How well do first-principles methods describe SmI3·9H2O (Pmmn)?

Volume: calculated: HSE06+D3 12.76 Å³/atom | experiment: 13.13 Å³/atom (diffraction)